First-principles data

When Rb2HfO2(O2) (#15) is calculated with r2SCAN, the formation energy is -2.34 eV per atom.
We ran r2SCAN on a (10-12) slab of YCoSi2 (#194) (no spin) and found that its work function is 4.22 eV.
When a (10-10) slab of ThCo (#194) (no spin) is calculated with r2SCAN+rVV10, the work function is 2.66 eV.
We ran r2SCAN on BaSc12S14 (#123) and found that its magnetic moment is 0.00 μB per atom.
When NaSc7Zr2N10 (#160) is calculated with LDA, the magnetic moment is 0.00 μB per atom.
When K3DySc2O6 (#122) is calculated with HSE06, the volume is 18.9 Å³ per atom.
When CsW2O6 (Fd-3m) is calculated with r2SCAN, the formation energy is -2.35 eV per atom.
When CaTi3O7 (#11) is calculated with HSE06, the computed band gap is 4.35 eV.
When Na5YSb4Te10 (I41/a) is calculated with r2SCAN, the density is 5.17 g/cm³, the energy above competing phases is 8 meV/atom and the cohesive energy is 2.86 eV/atom.
We ran r2SCAN+rVV10 on a (210) slab of BaSr3O4 (#221) and found that its surface energy is 0.94 J/m².
We ran r2SCAN+rVV10 on Ag2SiS3 (Cc) and found that its formation energy is -0.46 eV per atom.
When MnCo6Ir2 (P-31m) is calculated with r2SCAN, the magnetic moment is 1.75 μB per atom.
When a neutral missing N atom (VN) in NaHf4N5 (#71) is calculated with r2SCAN, the change of the net moment by a vacancy is 0.00 μB.
We ran r2SCAN on BeMoO4 (beryllium molybdate) (#82) and found that its electronic permittivity by r2SCAN is 2.52.
When half-Heusler LiAlGe is calculated with r2SCAN, the shear modulus is 59 GPa and the Young's modulus is 134 GPa.
When B2 strontium monoxide is calculated with r2SCAN, the formation energy is -2.60 eV per atom. When SrO (Fm-3m) is measured, the formation enthalpy is -3.068 eV/atom (298 K, Kubaschewski thermochemical tables).
When a (0001) slab of Sn2SbAs (#166) is calculated with r2SCAN+rVV10, the surface energy is 0.36 J/m².
When TbEr3Br6 (P2/m) is calculated with r2SCAN+rVV10, the shear modulus is 17 GPa and the Young's modulus is 42 GPa.
When Rh2O3 (dirhodium trioxide) (#60) is calculated with r2SCAN, the formation energy is -0.89 eV per atom. Experimentally, Rh2O3 (phase not stated) has a formation enthalpy of -383 kJ/mol (298 K).
We ran r2SCAN on a (100) slab of Rh5IrSe8 (#10) and found that its surface energy is 0.61 J/m².
We ran PBEsol on Os2GeSi2 (#60) and found that its volume is 14.3 Å³ per atom.
When RbK2Tl2In2I7 (#166) is calculated with HSE06, the computed least direct gap is 2.98 eV, the computed band gap with spin-orbit coupling is 2.76 eV, the density is 4.38 g/cm³ and the energy above competing phases is 10 meV/atom.
We ran r2SCAN on a (01-18) slab of MnCo3Al4 (#166) and found that its work function is 4.72 eV.
We ran r2SCAN on the (10-10) surface of wurtzite GaAs (P63mc) and found that its ionization energy is 5.09 eV. As measured, GaAs (F-43m) has an ionisation energy of 5.5 eV (sum of gap and electron affinity).
When a (01-12) slab of MgHgO2 (#166) is calculated with r2SCAN+rVV10, the semilocal ionisation energy is 6.08 eV and the semilocal electron affinity is 3.76 eV.
When MnPdAu (#1) is calculated with r2SCAN, the volume is 15.9 Å³ per atom.
We ran r2SCAN on Ti2W11Al5 (#10) and found that its formation energy is -0.01 eV per atom.
When a (100) slab of LaSbS3 (#14) is calculated with the study of adsorption in HSE06+D4 (starting from r2SCAN+rVV10's structures), the adsorption energy of H by HSE06+D4 is 0.64 eV.
We ran HSE06 on KReN2 (#64) and found that its computed band gap is 0.00 eV.
We ran r2SCAN on Co2Ni3Sb (#176) and found that its formation energy is 0.01 eV per atom.
We ran PBEsol on a dilute O dopant in CeSmN2 (#166) and found that its heat of solution of O on N's site is -6.25 eV, its heat of solution of O on N's site at saturation is -0.06 eV and its change of volume by one atom of O on N's site is -2.1 Å³.
We ran G0W0 with the Bethe-Salpeter equation (from r2SCAN) on AgBe6Au11O24 (C2/m) and found that its computed optical gap by G0W0 and the Bethe-Salpeter equation is 1.94 eV and its computed binding energy of the exciton that the optical gap counts is 0.59 eV.